compound & space group & case & experimental value & method & result \\
\hline
Li3Sn & Fm-3m & at 3 GPa & - & r2SCAN meta-GGA & frequency of the lowest Γ-point optical mode (negative values denote imaginary frequencies) 236.8 cm-1 \\
Cl$_6$CsSb & R$\bar{3}$ & (0001) biaxial strain, ε = -1.2% & - & DFT (PBEsol) & frequency of the lowest Γ-point optical mode (negative values denote imaginary frequencies) 37.84 cm-1; average ε$_∞$ 3.207; long-wavelength refractive index n$_∞$ averaged over polarisation directions 1.791; birefringence n$_∥$ − n$_⊥$ relative to the optic axis 0.031 \\
FrAu$_2$CuSe$_2$ (francium gold copper selenide) & C2/m & - & - & DFT (PBEsol) & frequency of the lowest Γ-point optical mode (negative values denote imaginary frequencies) 34.23 cm-1; average ε$_∞$ 6.421; long-wavelength refractive index n$_∞$ averaged over polarisation directions 2.534 \\
HNaSe & P2$_1$/m & - & - & r2SCAN+D3(BJ) & frequency of the lowest Γ-point optical mode (negative values denote imaginary frequencies) 55.45 cm-1; average ε$_∞$ 3.595; long-wavelength refractive index n$_∞$ averaged over polarisation directions 1.896 \\
Nb2W5 & R-3m & +1% biaxial strain in the (0001) plane, other dimensions held & - & vdW-DF3-opt2 & electronic density of states near the Fermi level (within about 0.2 eV) 0.404 states/eV per atom; E$_{strained}$ − E$_{unstrained}$ 5.035 meV atom⁻¹; mean in-plane stress (negative in compression) 5.871 GPa \\
Ir2MnAl & P4/mmm & - & - & DFT (PBEsol) & V/N 13 Å³/atom \\
B1 GaN & - & (110) biaxial strain, ε = +4.5% & unstrained GaN (P63mc): volume = 11.52 Å³/atom (diffraction) & AM05 & V/N 10 Å³/atom \\
BaP (barium phosphide) & C2/m & - & - & DFT (PBEsol) & V/N 29 Å³/atom \\